Simulation summary

Q: What does PBEsol give for Fe (Fm-3m)?
A: The spin polarization P close to the Fermi level is -5.56 %.

Q: What does r2SCAN give for MgZr₃Co₂(101) surface (P4/mmm) (11.8 Å film) (remark: doubtful)?
A: The WF is 3.91 eV.

Task: estimate the HSE12s result for CeSF (P4/nmm) (remark: doubtful: the run may have ended in a false, metastable or unconverged electronic or spin state).
Answer: theoretical band gap 0.00 eV
Experiment gives it a band gap of 2.08 eV (optical absorption edge).

Q: What does r2SCAN+D3(BJ) give for a Ga-on-Pt substitution (GaPt) (site 1 of 3) in TaPt₃Se₆Te₂ (P3m1) (1 in 9)?
A: The average DOS within approximately ±0.4 eV of the Fermi level is 0.340 states/eV per atom.

Q: What does r2SCAN give for an Al-on-Ga substitution (AlGa) (6-fold site) in Y₃Cu₂Ga₉ (C2/m) (1 in 18) (remark: doubtful: the cells may differ in a second way, such as a distortion that only some of them made, so their differences needn't come from the stated change)?
A: The average DOS within approximately ±0.4 eV of the Fermi level is 0.303 states/eV per atom.

Task: estimate the HSE06 result for neutral antisite Zr on the Cr sublattice (ZrCr) in ZrCrGe (P31m) (27-atom cell).
Answer: average DOS within approximately ±0.4 eV of the Fermi level 0.437 states/eV per atom, spin polarization P close to the Fermi level -25.14 %, net magnetic moment of the simulation cell (spin only) 18.76 μB and largest local magnetic moment (spin contribution) 3.302 μB

Task: estimate the PBEsol result for HfZr₃Au₂(110) surface (P4mm) (9.2 Å film).
Answer: theoretical band gap 0.00 eV

Task: estimate the mBEEF result for neutral antisite Al on the Mg sublattice (AlMg) (16-fold site) in Mg₅Al₉ (R-3m) (56-atom cell, Mg-rich) (remark: doubtful: it includes the strain energy of another functional's geometry).
Answer: E_form 0.38 eV

Q: What does HSE12 give for MgHgSe₂(110) surface (I-42d) (4.2 Å film)?
A: The VBM depth below vacuum is 6.59 eV.

Q: What does optB88-vdW give for MgHfPtZn (F-43m)?
A: The average DOS within approximately ±0.4 eV of the Fermi level is 0.435 states/eV per atom.

Q: What does HSE06 give for ZnSiO₃ (Ibam)?
A: The theoretical widest band gap in the vicinity of the Fermi level is 5.375 eV and the theoretical energy gap between occupied and unoccupied states is 5.375 eV.

Q: What does vdW-DF give for the (100) surface of YTaAl (P4/nmm) (4.1 Å film)?
A: The average DOS within approximately ±0.2 eV of the Fermi level is 0.927 states/eV per atom.

Task: estimate the HSE06 result for a freestanding sheet of Sn₂HfF₈.
Answer: CBM depth below vacuum 1.37 eV

Q: What does SOGGA give for a freestanding sheet of Sb₂Te₅?
A: The CBM depth below vacuum is 4.29 eV.

Task: estimate the PBEsol result for a Zr-on-Ag substitution (ZrAg) in AgBC₄N₄ (P-43m) (1 in 4).
Answer: net magnetic moment of the simulation cell (spin only) 1 μB and largest local magnetic moment (spin contribution) 0.255 μB

Q: What does TM give for NbNiSi₂(100) surface (P4/nmm) (8.9 Å film)?
A: The WF is 4.60 eV.